Simulation summary

Formula  Symmetry  System  Theory  Remark  Highest zone-center phonon frequency [cm⁻¹]  measured
MoS4Sr  I41/a  -  DFT (PBEsol)  without LO-TO splitting  489  -
GeO4Zn2  Imma  -  hybrid DFT (HSE06)  without LO-TO splitting  712  GeO4Zn2 (R-3): highest zone-centre phonon 802 cm⁻¹ (micro-Raman)
CdGa2Zr  P4/mmm  at 1.5 GPa  HISS  without LO-TO splitting  227  -
In5PSb4  R3m  +3% biaxial strain in the (0001) plane, other dimensions held  MACE-MPA-0 (machine-learned potential)  without LO-TO splitting  264  -